Calculated properties

1. layered hexagonal MgMoN$_2$, $\mathrm{Ga_{Mo}}$ center, 12.5% Ga doping: DFT-HSE06 computed largest gap near E$_F$ 0.318 eV, computed energy separation between the highest filled and lowest empty states 0.000 eV
2. CdZnGeO$_4$ in I2$_1$2$_1$2$_1$, $\mathrm{Sn_{Ge}}$ center, sublattice concentration 1/4: HLE17 computed largest gap near E$_F$ 2.498 eV, computed energy separation between the highest filled and lowest empty states 2.498 eV
3. potassium metaniobate in Pm, $\mathrm{As_{Nb}}$ center, sublattice concentration 1/8: DFT-HSE06 (remark: doubtful: the cells may differ in a second way, such as a distortion that only some of them made, so their differences needn't come from the stated change) computed largest gap near E$_F$ 3.101 eV, computed energy separation between the highest filled and lowest empty states 3.101 eV
4. NaAg$_2$Cl$_3$ in I4/mmm: DFT-HSE06 computed largest gap near E$_F$ 2.894 eV, computed energy separation between the highest filled and lowest empty states 2.894 eV
5. ZrVI$_6$ in P$\bar{3}$1m, neutral $\mathrm{Ar_{i}}$ center, supercell of 24 atoms: B1WC (remark: not the ground state) computed largest gap near E$_F$ 1.327 eV, computed energy separation between the highest filled and lowest empty states 1.327 eV, total spin magnetic moment of the cell 9 Bohr magnetons, maximum spin magnetic moment on a single atom 2.519 Bohr magnetons
6. In2Al5P2As5 in R3m, Si substituting for As (site 1 of 5), 1 in 20: DFT-HSE06 computed largest gap near E$_F$ 1.574 eV, computed energy separation between the highest filled and lowest empty states 0.000 eV
7. stannite-type AZTS: DFT-HSE06 computed largest gap near E$_F$ 1.389 eV, computed energy separation between the highest filled and lowest empty states 1.389 eV
8. TiO2(B) in C2/m: SG4 computed largest gap near E$_F$ 2.829 eV, computed energy separation between the highest filled and lowest empty states 2.829 eV [measured: band gap = 3.0 eV (TiO2 (B), n-type)]
9. Zr$_2$TiS$_4$Se$_2$ in Cm, neutral $\mathrm{V_{S}}$ center (site 4 of 4), supercell of 36 atoms: optB86b-vdW computed largest gap near E$_F$ 0.525 eV, computed energy separation between the highest filled and lowest empty states 0.000 eV
10. Ag$_2$HgSiS$_2$Se$_2$ in Fmm2, $\mathrm{As_{S}}$ center, sublattice concentration 1/8: DFT-r2SCAN computed largest gap near E$_F$ 0.265 eV, computed energy separation between the highest filled and lowest empty states 0.000 eV
11. K$_2$HgGeSe$_4$ in I$\bar{4}$2m, $\mathrm{I_{Se}}$ center, sublattice concentration 1/16: DFT-HSE06 computed largest gap near E$_F$ 1.638 eV, computed energy separation between the highest filled and lowest empty states 0.000 eV
12. Li$_3$ScB$_2$O$_6$ in P2$_1$/c, $\mathrm{Si_{B}}$ center, sublattice concentration 1/8: DFT-HSE06 computed largest gap near E$_F$ 4.189 eV, computed energy separation between the highest filled and lowest empty states 2.087 eV, total spin magnetic moment of the cell 1 Bohr magnetons, maximum spin magnetic moment on a single atom 0.185 Bohr magnetons
13. Ga$_7$N$_2$P$_3$As$_2$ in P1: PBEsol0 computed largest gap near E$_F$ 1.320 eV, computed energy separation between the highest filled and lowest empty states 1.320 eV
14. Ag$_2$Cr$_3$TaS$_8$ in R$\bar{3}$m, neutral $\mathrm{V_{Cr}}$ center, supercell of 28 atoms: DFT-HSE06 (remark: doubtful: the moment doesn't fit the electron count, so bands are partly filled on this k-mesh) computed largest gap near E$_F$ 0.364 eV, computed energy separation between the highest filled and lowest empty states 0.000 eV, total spin magnetic moment of the cell 12.25 Bohr magnetons, maximum spin magnetic moment on a single atom 3.081 Bohr magnetons
15. tetradymite-type Sb2SeTe2 in R-3m, Bi substituting for Sb, 1 in 14: HSE06+D3(BJ) computed largest gap near E$_F$ 0.491 eV, computed energy separation between the highest filled and lowest empty states 0.491 eV [measured: undoped Sb2SeTe2 (R-3m): band gap = 0.34 eV (296 K, optical transmission)]
16. SrHOI in P63mc, neutral H vacancy, 32-atom cell: DFT-HSE06 computed largest gap near E$_F$ 2.700 eV, computed energy separation between the highest filled and lowest empty states 1.753 eV, total spin magnetic moment of the cell 1 Bohr magnetons, maximum spin magnetic moment on a single atom 0.905 Bohr magnetons